Calculated properties

According to SevenNet-0 (machine-learned potential), ordered In$_{0.5}$Ga$_{0.5}$P$_{0.5}$Sb$_{0.5}$ (space group Pmm2) (-1.2% (100) biaxial strain) has a strain energy per atom of 1.870 meV/atom and a half-trace of the in-plane stress tensor (compression negative) of -0.902 GPa.
At the DFT-PBEsol level, calcium zinc nitride (Ca$_{2}$ZnN$_{2}$) (space group I4/mmm) (ε_[110] = -2.4%, uniaxial) shows a calculated energy gap of 0.67 eV. In experiments on unstrained Ca2ZnN2 (crystalline Ca2ZnN2, I4/mmm), the band gap is 1.6 eV (powder).
At the DFT-PBEsol level, Ruddlesden–Popper Sr$_{3}$V$_{2}$O$_{7}$ shows an a-axis length of 3.795 Å, a c-axis lattice parameter of 20.19 Å, a ρ of 5.444 g/cm3 and a ⟨d$_{NN}$⟩ of 2.073 Å. In the lab, it shows a = 3.839, c = 20.25 Å (tetragonal, polycrystal, powder X-ray diffraction).
According to DFT-PBEsol, CsRbGe2Br6 (space group Pm) (remark: doubtful) has a hole conductivity effective mass (directional harmonic mean) of 1.512 m_e.
According to DFT-PBEsol, cadmium zinc sulfide (CdZn$_{5}$S$_{6}$) (space group P3m1) (-1.5% (0001) biaxial strain) has a cell volume per atom of 19.7 Å³/atom.
At the LDA (VWN) level, Ce2ZrO6 (space group P-3m1) (remark: doubtful: it includes the strain energy of another functional's geometry) shows an energy relative to the Immm phase of -5.85 meV/atom.
According to DFT-PBEsol, yttrium protactinium oxide (YPaO$_{4}$) (space group I4$_{1}$/amd) (+4.5% (001) biaxial strain) has an electron effective mass of 2.44 m_e.
At the DFT-PBEsol level, CaPd$_{2}$ intermetallic (space group Fd-3m) (with the lattice vectors of CaNi$_{2}$) shows a calculated energy gap of 0.00 eV.